First-principles data

[GFN1-xTB (tight binding)] triclinic HfN6Ti5 (P-1), -1.2% biaxial strain in the (100) plane: average volume per atom = 9 Å³/atom
[PBE+D3(BJ)] trigonal As2Ga2InSb (P3m1), +1.2% uniaxial strain along [1-100]: average volume per atom = 28 Å³/atom
[Stillinger-Weber (force field)] trigonal HgS2Zn (P3m1): average volume per atom = 22 Å³/atom
[PBE] orthorhombic CrFe3Ta2 (Cmcm): average volume per atom = 13 Å³/atom
[r2SCAN] monoclinic Nb5Sb6Ta (Cm): average volume per atom = 21 Å³/atom
[PBE] SiO2 (P6222), +1% biaxial strain in the (11-20) plane: average volume per atom = 14 Å³/atom [lab value: unstrained SiO2 (P6222): volume 13.23 Å³/atom (diffraction)]
[rVV10] orthorhombic S2W (Pnma): average volume per atom = 19 Å³/atom [lab value: S2W (R3m): volume 17.74 Å³/atom (diffraction)]
[SevenNet-l3i5 (machine-learned potential)] cubic CoHfSi (F-43m): average volume per atom = 16 Å³/atom
[PET-OMat-S (machine-learned potential)] orthorhombic AlGa3P4 (Amm2), +1.5% biaxial strain in the (001) plane: average volume per atom = 21 Å³/atom
[MACE-MPA-0 (machine-learned potential)] cubic AsBaCeNaO6 (F-43m): average volume per atom = 14 Å³/atom
[r2SCAN+D3(BJ)] WMo2VTe8 (Pm): average volume per atom = 25 Å³/atom
[r2SCAN] Si2GeO6 (C222), at 10 GPa: average volume per atom = 13 Å³/atom